Computed values

Calculations on silicon-I with PET-OMAD-S (machine-learned potential) yield a volume of 20.1 Å³/atom. Experimentally, it has a volume of 20.02 Å³/atom (298 K, diffraction).

With PET-OMat-S (machine-learned potential), we obtain for VKBr6 (C2/m) a volume of 36.7 Å³/atom.

Calculations on SnGeSi6 (P-42m) with GFN1-xTB (tight binding) yield a volume of 23.3 Å³/atom.

Calculations on BaGa5 (P6/mmm) with PET-OMat-S (machine-learned potential) yield a volume of 23.5 Å³/atom.

Calculations on HfHgO3 (R-3c) with DFT-HSE06 yield a volume of 13.0 Å³/atom.

With DFT-PBEsol, we obtain for AlCdLiTe3 (Cm) a volume of 30.8 Å³/atom.

Calculations on AuPd4 (Immm) (+0.5% (010) biaxial strain) with EAM (force field) yield a volume of 15.2 Å³/atom.

Calculations on GaAlN2 (Pmc21) with DFT-r2SCAN yield a volume of 10.9 Å³/atom.